First-principles data

When a 2D sheet of ordered InSe0.5S0.5 (uniaxially strained by +2.4% along a shortest lattice vector) is calculated with PBE, the strain energy is 2.522 meV per atom and the uniaxial stress (tension positive) is 1.128 N/m.
We ran LDA on ordered CdSe0.2Te0.8 [I-4, No. 82] (+1.5% strain applied along the [110] axis) and found that its reciprocal of the direction-averaged inverse hole effective mass is 0.114 m0, its strain energy is 0.759 meV per atom and its uniaxial stress (tension positive) is 0.505 GPa.
We ran PBE on SnHf2SiO8 [I-4m2, No. 119] (remark: doubtful) and found that its reciprocal of the direction-averaged inverse hole effective mass is 3.867 m0.
We ran r2SCAN on Ru3Mo3P2 [Pm, No. 6] and found that its calculated electronic band gap is 0.00 eV.
When TiZrSr2O6 [I4/m, No. 87] is calculated with PBE, the total-energy difference E − E_Pmm2 is -19.39 meV per atom.
When a 2D sheet of indium monosulfide (InS) (in the InSe lattice) is calculated with PBE, the electron affinity (EA) is 5.31 eV.
When Cu3Pt [R-3m, No. 166] (in the CoCu3 lattice) is calculated with PBEsol, the DOS near EF (about ±0.2 eV) is 0.296 states/eV per atom, the average vF is 9.420 10⁵ m/s, the direction-averaged Drude plasma frequency is 8.107 eV, the basal-plane Drude plasma energy ħω_p is 8.624 eV, the Drude plasma energy ħω_p along the c axis is 6.960 eV and the mean ρ0 × λ over crystal directions is 7.349 10⁻¹⁶ Ω m².
We ran r2SCAN on SnGaP2 [R-3m, No. 166] (under an applied pressure of 7.5 GPa) and found that its DOS near EF (about ±0.2 eV) is 0.214 states/eV per atom and its average vF is 11.45 10⁵ m/s.
We ran PET-OMat-S (machine-learned potential) on Al2BiLaO6 [P42/mcm, No. 132] and found that its V/N is 11.1 Å^3/atom.
Experiment gives AgSbS2 (C2/c) a volume of 23.17 Å³/atom (diffraction). When silver antimony sulfide (AgSbS2) [R3m, No. 160] is calculated with PBEsol, the V/N is 22.8 Å^3/atom.
We ran PBE on Nb4HfC2N3 [R3m, No. 160] and found that its DOS near EF (about ±0.2 eV) is 0.324 states/eV per atom.
We ran PBEsol on ordered In0.5Ga0.5Sb [P3m1, No. 156] (remark: doubtful) and found that its C44 is 19.34 GPa, its νH is 0.281, its calculated Vickers hardness (empirical relation) is 3.555 GPa, its longitudinal wave velocity of the polycrystalline aggregate is 3.707 km/s, its polycrystalline transverse sound velocity is 2.045 km/s and its Debye temperature from elastic constants is 214.7 K.
When Mo4S3Se5 [Pm] (+1% uniaxial strain along [100], other dimensions held) is calculated with PET-OMAD-S+D3(BJ) (machine-learned potential), the strain energy is 1.131 meV per atom and the uniaxial stress (tension positive) is 2.007 GPa.
When BaSrTi2O6 [Fm-3m] (+1.6% uniaxial strain along [001]) is calculated with PBE, the density is 5.425 g/cm³, the average nearest-neighbour interatomic distance is 2.157 Å, the shortest bond length from O to its first coordination sphere is 1.984 Å, the longest center-to-vertex distance in the O coordination polyhedron is 2.024 Å and the mean lateral strain ε_lat is -0.400 %.
We ran LDA on V2Ti2HfN5 [R-3m, No. 166] (-0.8% strain applied along the [0001] axis) and found that its DOS near EF (about ±0.2 eV) is 0.505 states/eV per atom.
When SnSiO4 [Cmmm] is calculated with LDA (VWN), the calculated minimum vertical band gap is 2.326 eV.
When InGe2SbSe5 [P3m1, No. 156] is calculated with rev-vdW-DF2, the V/N is 24.6 Å^3/atom.
We ran rigid-ion Morse (force field) on SnSiGeO6 [P1, No. 1] (-4.5% biaxial (001) strain at constant perpendicular cell length) and found that its strain energy is 10.90 meV per atom and its average in-plane normal stress (+ tensile, − compressive) is -2.580 GPa.
When FeBe8Si4 [C2/m, No. 12] is calculated with PBE, the maximum local spin moment is 2.260 Bohr magnetons.
We ran WC on AlFeLa2O6 [P4/mmm, No. 123] (under an applied pressure of 6 GPa) (remark: doubtful) and found that its magnetic moment is 0.25 μ_B/atom.
When omega-titanium is calculated with PET-OMAD-S (machine-learned potential) (remark: without LO-TO splitting), the maximum zone-center phonon frequency (no LO-TO splitting) is 205 cm⁻¹.
When a 2D sheet of PbGeAs2 is calculated with PBEsol (remark: doubtful: the result may have an error that comes from the set-up or the analysis), the mean in-plane stiffness (2D Young's modulus) is 53.44 N/m.
When V2ZrSSe5 [P3m1, No. 156] (biaxially strained by -2.4% in the (0001) plane) is calculated with r2SCAN, the magnetic moment is 0.23 μ_B/atom.
We ran PET-OMat-S (machine-learned potential) on NbTaC [P3m1, No. 156] and found that its formation energy from the elements is -0.57 eV per atom.